{"compound": "C6H4F8N2O6", "space_group": "#2", "system": "P = 0.5 GPa", "method": "HSE06+D3", "calculated min. direct gap [eV]": 6.372}
{"compound": "Pt2ZrLi", "space_group": "#123", "system": "using the LiNbPt2 cell parameters", "method": "DFT (LDA)", "average DOS within approximately ±0.2 eV of the Fermi level [states/eV per atom]": 0.618}
{"compound": "ordered ZnGe0.5Si0.5As2", "space_group": "#121", "method": "MACE-MPA-0 (machine-learned potential)", "cell volume per atom [Å³/atom]": 23}
{"compound": "NiAs-type MgTe", "space_group": "P63/mmc", "system": "+3% biaxial strain in the (0001) plane", "method": "DFT-r2SCAN", "cell volume per atom [Å³/atom]": 27, "experimental value": "unstrained MgTe (P63mc): volume 32.42 Å³/atom (diffraction)"}
{"compound": "As4SO7", "space_group": "#2", "system": "P = 4.5 GPa", "method": "rev-vdW-DF2", "orientationally averaged effective hole mass (harmonic average) [m0]": 1.021}
{"compound": "Ni2FeV", "space_group": "#123", "method": "BEEF-vdW", "remark": "doubtful", "average DOS within approximately ±0.2 eV of the Fermi level [states/eV per atom]": 0.836, "Fermi-surface average of vF [10⁵ m/s]": 1.968, "spin polarization P close to the Fermi level [%]": -92.24, "largest single-site spin moment (m_max) [Bohr magnetons]": 1.913}
{"compound": "cubic Laves phase Co2Zr", "system": "+1.5% (001) biaxial strain", "method": "DFT-PBEsol", "remark": "without LO-TO splitting", "highest phonon wavenumber at q = 0 (without LO–TO splitting) [cm^-1]": 301}
{"compound": "La2Sc4P2S", "space_group": "Cm", "method": "DFT-r2SCAN", "formation energy from the elements [eV per atom]": -1.2}